Calculations on K2NaMoF6 (Fm-3m) with DFT-HSE06 yield a calculated least direct gap of 4.49 eV.

With DFT-HSE06, we obtain for Li2ZnMnCl6 (R3) a calculated least direct gap of 4.97 eV.

Calculations on UI₂Br₄ (P1̄, #2) with DFT-HSE06 yield a calculated least direct gap of 1.77 eV, a calculated band gap with spin-orbit coupling of 1.38 eV and a calculated least direct gap with spin-orbit coupling of 1.41 eV.

Calculations on BaB₂TeO₆ (R3̄, #148) with DFT-HSE06 yield a calculated least direct gap of 3.83 eV, a calculated band gap with spin-orbit coupling of 3.73 eV and a calculated least direct gap with spin-orbit coupling of 3.73 eV.

Calculations on BaAg(SO₄)₂ (P1̄, #2) with DFT-HSE06 yield a calculated least direct gap of 2.16 eV.

Calculations on NaCeMoO₄ (Imma, #74) with DFT-HSE06 yield a calculated least direct gap of 1.96 eV.

Calculations on Cr(SeO3)2 (P21/c) with DFT-HSE06 yield a calculated least direct gap of 2.02 eV.

With DFT-HSE06, we obtain for ScTlPo₂ (R3̄m, #166) a calculated least direct gap of 0.88 eV and a calculated band gap with spin-orbit coupling of 0.00 eV.

Calculations on KBiHgBr₆ (P312, #149) with r2SCAN+rVV10 yield a calculated least direct gap of 2.88 eV and a calculated band gap with spin-orbit coupling of 2.59 eV.

Calculations on HfBr₂Cl₆ (C2/c, #15) with DFT-HSE06 yield a calculated least direct gap of 3.65 eV, a calculated band gap with spin-orbit coupling of 3.46 eV and a calculated least direct gap with spin-orbit coupling of 3.59 eV.

Calculations on K₂CuTaS₄ (Fddd, #70) with DFT-HSE06 yield a calculated least direct gap of 3.51 eV, a calculated band gap with spin-orbit coupling of 3.38 eV and a calculated least direct gap with spin-orbit coupling of 3.49 eV.

Calculations on Ba3SbBO3 (P63/mmc) with DFT-HSE06 yield a calculated least direct gap of 2.43 eV, a calculated band gap with spin-orbit coupling of 2.29 eV and a calculated least direct gap with spin-orbit coupling of 2.34 eV.

With DFT-HSE06, we obtain for CsUF₅ (Imma, #74) a calculated least direct gap of 3.74 eV.

Calculations on wakefieldite (YVO₄) with DFT-HSE06 yield a calculated least direct gap of 4.49 eV and a calculated band gap with spin-orbit coupling of 4.49 eV. Measurements on YVO4 (I41/amd) find a band gap of 3.8 eV (zircon, single crystal, optical absorption and reflectance) and a band gap of 3.8 eV.

Calculations on YFeO₃ (C2/m, #12) with DFT-HSE06 yield a calculated least direct gap of 3.20 eV. In experiments on YFeO3 (Pnma), the band gap is 2.58 eV.

With r2SCAN+rVV10, we obtain for C₁₅H₅BBr₂Cl₄F₂N₂O (P1̄, #2) a calculated least direct gap of 1.71 eV.

With DFT-HSE06, we obtain for Li₃PrSb₂ (P3̄m1, #164) (remark: 4f levels left out) a calculated least direct gap of 1.08 eV.

With DFT-r2SCAN, we obtain for K₂InPuO₆ (Fm3̄m, #225) a calculated least direct gap of 1.91 eV and a calculated band gap with spin-orbit coupling of 1.36 eV.

With DFT-HSE06, we obtain for FrTmO₂ (P6₃/mmc, #194) (remark: 4f levels left out) a calculated least direct gap of 4.25 eV, a calculated band gap with spin-orbit coupling of 3.81 eV and a calculated least direct gap with spin-orbit coupling of 4.18 eV.

With DFT-HSE06, we obtain for Ag₂ScF₆ (Pnnm, #58) a calculated least direct gap of 0.41 eV.

With DFT-HSE06, we obtain for β-VO(SO₄) (Pnma, #62) a calculated least direct gap of 3.45 eV.

Calculations on KNbBr6 (F-43m) with DFT-HSE06 yield a calculated least direct gap of 2.18 eV, a calculated band gap with spin-orbit coupling of 2.05 eV and a calculated least direct gap with spin-orbit coupling of 2.05 eV.

With r2SCAN+rVV10, we obtain for Rb₃DySc₂Te₆ (C2/m, #12) (remark: 4f levels left out) a calculated least direct gap of 1.82 eV.

With DFT-HSE06, we obtain for Ba₂Be₂PuO₆ (R3̄m, #166) a calculated least direct gap of 3.10 eV.